At the r2SCAN level, chalcopyrite CuBSe2 (+1.5% uniaxial deformation along [110]) (remark: without LO-TO splitting) shows a highest zone-center phonon frequency of 581 cm⁻¹.

According to PBEsol, LaTaAs in P4/nmm, No. 129 (remark: without LO-TO splitting) has a highest zone-center phonon frequency of 213 cm⁻¹.

At the PBEsol level, Mg2Pb3S5 in R-3m (remark: without LO-TO splitting) shows a highest zone-center phonon frequency of 317 cm⁻¹.

At the PBEsol level, α-quartz silica (remark: without LO-TO splitting) shows a highest zone-center phonon frequency of 1134 cm⁻¹. In experiments on it, the highest zone-centre phonon is 1157 cm⁻¹ (1.5 K, infrared reflectivity fit).